crystal  space group  method  result  measured
IrNiCsBr₆  P312, no. 149  DFT-HSE06  theoretical minimum direct band gap 3.27 eV; theoretical band-gap energy (incl. SOC) 3.01 eV  -
InMn₂KCl₈  C2/m, no. 12  DFT-HSE06  theoretical minimum direct band gap 3.80 eV  -
NpIn₂TlI₆  R3, no. 146  DFT-HSE06  theoretical minimum direct band gap 3.04 eV  -
C₁₃H₁₇NO₃  P1̄, no. 2  r2SCAN+rVV10  theoretical minimum direct band gap 3.24 eV  -
C28H28Cu2I2N6S2  P-1  DFT-HSE06  theoretical minimum direct band gap 2.50 eV; theoretical band-gap energy (incl. SOC) 2.44 eV; theoretical smallest direct gap including spin–orbit coupling (SOC) 2.44 eV  -
Ac2O3  P-3m1  DFT-HSE06  theoretical minimum direct band gap 5.21 eV; theoretical band-gap energy (incl. SOC) 4.80 eV; theoretical smallest direct gap including spin–orbit coupling (SOC) 5.16 eV  -
TaCoSr₂O₆  C2/m, no. 12  r2SCAN+U  theoretical minimum direct band gap 2.59 eV; theoretical band-gap energy (incl. SOC) 2.57 eV; theoretical smallest direct gap including spin–orbit coupling (SOC) 2.57 eV  -
RbH₃P₂O₆  P1̄, no. 2  DFT-HSE06  theoretical minimum direct band gap 7.43 eV; theoretical band-gap energy (incl. SOC) 7.33 eV  -
beta-MoMgO₄  -  DFT-HSE06  theoretical minimum direct band gap 5.23 eV; theoretical band-gap energy (incl. SOC) 5.20 eV  band gap 4.97 eV (single crystal, optical absorption edge)
PdSr₂O₄  Pbam, no. 55  DFT-HSE06  theoretical minimum direct band gap 2.41 eV; theoretical band-gap energy (incl. SOC) 2.16 eV  -
NpBa₂KO₅  Immm, no. 71  DFT-HSE06  theoretical minimum direct band gap 2.99 eV  -
SnAg₂KF₈  P2/m, no. 10  DFT-r2SCAN  theoretical minimum direct band gap 0.64 eV; theoretical band-gap energy (incl. SOC) 0.62 eV  -
HgAg₂SiS₄  Pmn2₁, no. 31  GW (G0W0@r2SCAN)  theoretical minimum direct band gap 1.73 eV; quasiparticle renormalization factor Z at the VBM 0.76; QP renormalization factor Z_CBM 0.79; theoretical band-gap energy (incl. SOC) 1.72 eV; theoretical smallest direct gap including spin–orbit coupling (SOC) 1.72 eV  -
CdLaRbO₃  P2₁/m, no. 11  DFT-r2SCAN  theoretical minimum direct band gap 2.77 eV  -
insoluble anhydrite (CaSO₄)  -  GW (G0W0@r2SCAN)  theoretical minimum direct band gap 10.24 eV; quasiparticle renormalization factor Z at the VBM 0.81; QP renormalization factor Z_CBM 0.87  -
CdCs₂GeCl₆  Fm3̄m, no. 225  DFT-HSE06  theoretical minimum direct band gap 3.53 eV; theoretical band-gap energy (incl. SOC) 2.66 eV  -